Calculated properties

Within PBEsol+D3(BJ), SnO (space group No. 31) (-0.5% strain applied along the [001] axis) (remark: doubtful: it relaxed to a cell whose proportions differ from the given one's by over 8%; without LO-TO splitting) is found to have a highest-frequency Γ mode without LO–TO splitting of 459 cm-1.
Within PET-OMAD-S (machine-learned potential), CuZnH2 (space group No. 123) (remark: without LO-TO splitting) is found to have a highest-frequency Γ mode without LO–TO splitting of 1147 cm-1.
Within PET-OMat-S (machine-learned potential), SrNaIn2 (space group No. 225) (uniaxial [110] strain of -2.4%, laterally clamped) (remark: without LO-TO splitting) is found to have a highest-frequency Γ mode without LO–TO splitting of 156 cm-1.
BiPSe4 (space group Cm) was studied in PET-OMat-S (machine-learned potential) (remark: without LO-TO splitting), where its highest-frequency Γ mode without LO–TO splitting equals 373 cm-1.
MgTiSe3 (space group P4mm) was studied in rev-vdW-DF2 (remark: without LO-TO splitting), where its highest-frequency Γ mode without LO–TO splitting equals 401 cm-1.
Within PET-OMAD-S+D3(BJ) (machine-learned potential), HfZrSnS6 (space group P3m1) (remark: without LO-TO splitting) is found to have a highest-frequency Γ mode without LO–TO splitting of 361 cm-1.
Within PET-OMat-S (machine-learned potential), ilmenite LiNbO3 (+2.4% equibiaxial strain in (0001), other strain components zero) (remark: without LO-TO splitting) is found to have a highest-frequency Γ mode without LO–TO splitting of 732 cm-1. Experimentally, unstrained LiNbO3 (R-3) has a highest zone-centre phonon of 738 cm⁻¹ (powder, Raman scattering).
Within DFT (PBEsol), HgCdSeTe (space group No. 160) (remark: without LO-TO splitting) is found to have a highest-frequency Γ mode without LO–TO splitting of 160 cm-1.
Ru2CoNiAl4 (space group R-3m) was studied in PET-OMat-S (machine-learned potential) (remark: without LO-TO splitting), where its highest-frequency Γ mode without LO–TO splitting equals 341 cm-1.
alpha-quartz SiO2 (space group No. 152) (biaxially strained by -1% in the (0001) plane) was studied in non-SCC DFTB (tight binding) (remark: without LO-TO splitting), where its highest-frequency Γ mode without LO–TO splitting equals 1174 cm-1. In the lab, unstrained SiO2 (P3221) shows a highest zone-centre phonon of 1157 cm⁻¹ (1.5 K, infrared reflectivity fit).
Sn2GeSi (space group No. 115) was studied in PET-MAD-S 1.6 (machine-learned potential) (remark: without LO-TO splitting), where its highest-frequency Γ mode without LO–TO splitting equals 324 cm-1.
hexagonal close-packed Zr (sheared by +2.25% between the [0001] and [1-100] axes) was studied in CHGNet 0.3.0 (machine-learned potential) (remark: without LO-TO splitting), where its highest-frequency Γ mode without LO–TO splitting equals 120 cm-1.
Within DFT (PBEsol), LiAg7 (space group No. 225) (remark: without LO-TO splitting) is found to have a highest-frequency Γ mode without LO–TO splitting of 318 cm-1.
Within MACE-MPA-0 (machine-learned potential), Mg2CuZnO4 (space group No. 99) (remark: without LO-TO splitting) is found to have a highest-frequency Γ mode without LO–TO splitting of 506 cm-1.
Within AM05, rock-salt NaBr (space group No. 225) (remark: without LO-TO splitting) is found to have a highest-frequency Γ mode without LO–TO splitting of 125 cm-1. In the lab, NaBr (Fm-3m) shows a highest zone-centre phonon of 135 cm⁻¹ (film, far-infrared transmission).
Within PET-OMat-S (machine-learned potential), ZrN (space group P63/mmc) (-4.5% biaxial strain in the (0001) plane, other dimensions held) (remark: without LO-TO splitting) is found to have a highest-frequency Γ mode without LO–TO splitting of 689 cm-1.
Au5Zn (space group No. 155) was studied in PET-OMat-S (machine-learned potential) (remark: without LO-TO splitting), where its highest-frequency Γ mode without LO–TO splitting equals 144 cm-1.
A two-dimensional crystal of FeBr2 (in-plane ε_xx = ε_yy = +3%) was studied in DFT (r2SCAN) (remark: without LO-TO splitting), where its highest-frequency Γ mode without LO–TO splitting equals 219 cm-1.
Ca2TiPbO6 (space group Fm-3m) was studied in DFT (PBE) (remark: without LO-TO splitting), where its highest-frequency Γ mode without LO–TO splitting equals 804 cm-1.
Within MACE-MPA-0 (machine-learned potential), Mg2GaAl3O8 (space group No. 12) (remark: without LO-TO splitting) is found to have a highest-frequency Γ mode without LO–TO splitting of 721 cm-1.
Within DFT (PBEsol), OsRuAl4 (space group No. 12) (sheared by +3.6% between the [010] and [100] axes) (remark: without LO-TO splitting) is found to have a highest-frequency Γ mode without LO–TO splitting of 461 cm-1.
Ga7P5As2 (space group R3m) was studied in DFT (PBE) (remark: without LO-TO splitting), where its highest-frequency Γ mode without LO–TO splitting equals 370 cm-1.
ScTaO4 (space group No. 65) was studied in MACE-MPA-0 (machine-learned potential) (remark: without LO-TO splitting), where its highest-frequency Γ mode without LO–TO splitting equals 774 cm-1.
Within PET-MAD-S 1.6 (machine-learned potential), hcp Li (+1% strain applied along the [11-20] axis) (remark: without LO-TO splitting) is found to have a highest-frequency Γ mode without LO–TO splitting of 301 cm-1.
Within revPBE+D3(BJ), Cs2O6IBr (space group No. 8) (remark: without LO-TO splitting) is found to have a highest-frequency Γ mode without LO–TO splitting of 731 cm-1.
MgH4ZnO4 (space group No. 10) was studied in PBE+D3(BJ) (remark: without LO-TO splitting), where its highest-frequency Γ mode without LO–TO splitting equals 3720 cm-1.
La2NiAlO6 (space group C2/m) was studied in MACE-MPA-0 (machine-learned potential) (remark: without LO-TO splitting), where its highest-frequency Γ mode without LO–TO splitting equals 564 cm-1.
Within SevenNet-0 (machine-learned potential), Ba4PbO5 (space group I4/mmm) (remark: without LO-TO splitting) is found to have a highest-frequency Γ mode without LO–TO splitting of 367 cm-1.
In2AlP3 (space group No. 119) (lattice fixed to that of In2AlAs3) was studied in PET-OMat-S (machine-learned potential) (remark: without LO-TO splitting), where its highest-frequency Γ mode without LO–TO splitting equals 354 cm-1.
Within PET-OMat-S (machine-learned potential), NbV (space group No. 221) (remark: without LO-TO splitting) is found to have a highest-frequency Γ mode without LO–TO splitting of 233 cm-1.
GeSi3O8 (space group C2) was studied in DFT (LDA) (remark: without LO-TO splitting), where its highest-frequency Γ mode without LO–TO splitting equals 1133 cm-1.
PtNi3Al4 (space group R3) was studied in MACE-MPA-0 (machine-learned potential) (remark: without LO-TO splitting), where its highest-frequency Γ mode without LO–TO splitting equals 355 cm-1.